| Formula | Space group | Case | observed | Functional | Theoretical band gap [eV] |
|---|---|---|---|---|---|
| ordered SrSe0.5S0.5 | P4/nmm | 4 + 4 superlattice | - | HSE06@PBE | 3.18 |
| In4Ga2Sb3As3 | P-4m2 | 1 + 1 superlattice | - | DFT (LDA) | 0.00 |
| ordered SnTe0.25Se0.25S1.5 | C2 | 1 + 1 superlattice | - | GLLB-SC | 2.88 |
| SnPbSSe | Pmn21 | 4 + 4 superlattice | - | HSE06@PBE | 0.84 |
| InBAl2Sb2P2 | Pmm2 | - | - | LAK | 0.00 |
| SrS2 | I4/mmm | - | SrS2 (C2/c): band gap 2.47 eV (nanostructure, diffuse reflectance) | DFT-r2SCAN | 1.92 |
| TiN | - | - | band gap 0 eV (rock-salt (B1), a metal, no gap) | DFT-PBE | 0.00 |
| SnS2 | - | ultrathin sheet, two layers, turned 180°, S over S | - | DFT (LDA) | 1.36 |